When Mg4As2Se (space group P4/mmm) is calculated with MACE-MPA-0 (machine-learned potential), the VRH shear modulus G is 24.12 GPa, the isotropic Young's modulus in the Voigt–Reuss–Hill (VRH) scheme is 62.37 GPa, the C11 is 92.29 GPa, the C12 is 25.70 GPa, the C13 is 25.18 GPa and the C33 is 117.3 GPa.
We ran HSE06 on ZrSe<sub>2</sub> (zirconium(IV) selenide) (space group Pa-3) and found that its theoretical smallest direct gap is 0.518 eV. In the lab, ZrSe2 (P-3m1) shows a smallest direct gap of 1.61 eV.